Simulation summary

Q: What does HSE06@PBE give for ordered Cs0.25Rb0.75H [No. 221] (uniaxial strain ε = +0.75% along [110])?
A: The computed band gap is 3.37 eV.

Task: estimate the LDA result for SnHfPb2O6 [No. 123].
Answer: energy of formation -2.31 eV/atom

Q: What does PET-OMAD-S (machine-learned potential) give for ordered Sn0.5Ge0.25Si0.25 [No. 156] (+1.5% biaxial strain parallel to (0001))?
A: The volume is 28.3 Å³/atom.

Q: What does WC give for a sheet of zirconium disulphide (uniaxial strain εxx = -1.5%, x ∥ shortest lattice vector)?
A: The ionization energy is 6.21 eV.

Q: What does PBEsol give for TaSiC2 [P3m1] (remark: without LO-TO splitting)?
A: The top optical phonon is 731 cm-1.

Q: What does PBE give for cubic perovskite strontium titanium trioxide?
A: The computed band gap is 1.89 eV.
In experiments on it, the band gap is 3.2 eV (bulk).

Q: What does PBE give for ordered Ge0.25Si0.75O2 [No. 10] (+1% biaxial strain parallel to (001))?
A: The hole mass (harmonic mean over directions) is 1.299 m_e, the energy relative to the unstrained cell is 2.464 meV/atom and the mean in-plane stress, positive in tension is 4.998 GPa.

Task: estimate the PBEsol result for Ru3LuB2 [No. 191] (-3% biaxial strain parallel to (0001)).
Answer: volume 12.2 Å³/atom
Experiment gives unstrained Ru3LuB2 (P6/mmm) a volume of 12.88 Å³/atom (diffraction).

Q: What does r2SCAN give for a sheet of Ga2In2SSe3?
A: The lattice constant a is 3.859 Å, the lattice constant b is 6.676 Å, the mean distance to the nearest neighbour is 2.515 Å, the height between the outermost atoms is 5.116 Å, the shortest distance from Ga to its first shell of neighbours is 2.495 Å and the longest distance from Ga to its first shell of neighbours is 2.623 Å.

Task: estimate the PBE result for tetragonal strontium disilicide (+3% biaxial strain parallel to (110)).
Answer: lattice constant a 4.504 Å, lattice constant c 14.25 Å, density 3.308 g/cm³, mean distance to the nearest neighbour 2.675 Å, shortest distance from Si to its first shell of neighbours 2.376 Å and longest distance from Si to its first shell of neighbours 2.545 Å
Experiment gives SrSi2 (α-ThSi2 type, I41/amd) a density of 3.51 g/cm³ (high-pressure high-temperature synthesised form, X-ray diffraction). Experiment gives unstrained SrSi2 (I41/amd) a = 4.429, c = 13.842 Å (diffraction).

Q: What does revPBE give for MnCs2S2 [No. 72]?
A: The volume is 35.5 Å³/atom.
In experiments on it, the volume is 33.54 Å³/atom (diffraction).

Q: What does PET-OMAD-S (machine-learned potential) give for tetragonal ZrOS [P4/nmm] (-3% uniaxial strain along [110], other dimensions held)?
A: The energy relative to the unstrained cell is 12.52 meV/atom and the uniaxial stress, positive in tension is -10.50 GPa.

Q: What does PBEsol give for CoFeTe2 [No. 44] (-1.2% biaxial strain parallel to (001))?
A: The net moment is 0.38 μB/atom.

Task: estimate the MACE-MPA-0 (machine-learned potential) result for niobium monophosphide [No. 225].
Answer: energy of formation -0.59 eV/atom

Q: What does PBEsol give for Pt2Ni2GeSi3 [Pm] (remark: doubtful: it includes the strain energy of another functional's geometry)?
A: The energy of formation is -0.58 eV/atom.

Task: estimate the LAK result for marcasite-type ruthenium diantimonide.
Answer: computed smallest direct gap 0.717 eV
Measurements on RuSb2 (Pnnm) find a smallest direct gap of 0.79 eV (orthorhombic marcasite-type, single crystal, along c, infrared reflectivity).

Task: estimate the PBE+U result for V2FeCuO6 [No. 146].
Answer: volume 10.4 Å³/atom

Task: estimate the PBEsol result for TaNF [Cmmm].
Answer: energy of formation -1.47 eV/atom

Task: estimate the PBEsol result for a sheet of stannic selenide.
Answer: ionization energy 5.98 eV

Q: What does PBEsol give for PdPt3Ge2Si2 [No. 6] (uniaxial strain ε = -1.6% along [100])?
A: The computed band gap is 0.00 eV.

Task: estimate the PBEsol result for TiVHfN3 [No. 156] (using the HfZrTiN3 cell parameters).
Answer: density of states within about 0.2 eV of the Fermi level 0.556 states/eV per atom

Task: estimate the PBE result for Cr6YGe6 [No. 191].
Answer: net moment 0.00 μB/atom

Q: What does PBEsol give for BiRbO2 [No. 166]?
A: The mean electron mass is 0.33 m_e.

Task: estimate the PET-OMat-S (machine-learned potential) result for calcite-type vanadium(III) borate [No. 167].
Answer: bulk modulus 187 GPa